First-principles data

## PbCdS2 [I-42d], on the lattice of PbZnS2
HSE06 results
computed smallest direct gap: 2.386 eV
hole mass (harmonic mean over directions): 0.562 m_e

## TaLi<sub>7</sub>O<sub>6</sub> [R3, rhombohedral]
GW (G₀W₀@r2SCAN) results
computed smallest direct gap: 7.284 eV

## C<sub>2</sub>N<sub>2</sub>Te [Cmce, orthorhombic]
rVV10 results
computed smallest direct gap: 2.824 eV

## In<sub>2</sub>Ca<sub>3</sub>O<sub>6</sub> [I4/mmm, tetragonal], at 3 GPa
RS-DDH results
computed smallest direct gap: 4.225 eV
median energy of the optical transitions: 9.978 eV

## C<sub>13</sub>H<sub>10</sub>N<sub>4</sub>S<sub>5</sub> [C2, monoclinic]
rVV10 results
computed smallest direct gap: 0.470 eV

## HfZr3S3Se5 [Cm]
LDA results
computed smallest direct gap: 0.410 eV

## Zn<sub>2</sub>BaAs<sub>2</sub> [P-3m1, trigonal], under biaxial strain of +1% in the (0001) plane
r²SCAN results
computed smallest direct gap: 0.523 eV

## gamma-elemental nitrogen
OFR2 results
computed smallest direct gap: 7.154 eV
observed: N2 (Pa-3): optical gap = 8.5 eV (film, 6 K, VUV absorption)

## Ga5Al3As8 [R3m]
HSE06 results
computed smallest direct gap: 1.662 eV

## hafnium germanate [Cmmm, orthorhombic]
GGA-PBEsol results
computed smallest direct gap: 1.584 eV

## 3R-silver gallate, uniaxial strain ∥ [0001]: +1.6%, transverse dimensions constant
GGA-PBEsol results
computed smallest direct gap: 1.619 eV
observed: unstrained AgGaO2 (β, cristobalite structure, Pna21): band gap = 2.18 eV

## C<sub>6</sub>H<sub>8</sub>Cl<sub>2</sub>N<sub>2</sub>Pd [P2/c, monoclinic]
HSE06 results
computed smallest direct gap: 2.947 eV

## calcite-type indium(III) borate [R-3c, rhombohedral], uniaxial strain ∥ [1-100]: +1%
LDA results
computed smallest direct gap: 3.296 eV

## HfZnO<sub>3</sub> [R-3, rhombohedral]
MS2 results
computed smallest direct gap: 4.389 eV

## LuOH [F-43m, cubic]
HSE06 results
computed smallest direct gap: 5.629 eV
hole mass (harmonic mean over directions): 1.407 m_e

## C2H6Cl2SO [P21], at 4 GPa
MGGAC results
computed smallest direct gap: 3.047 eV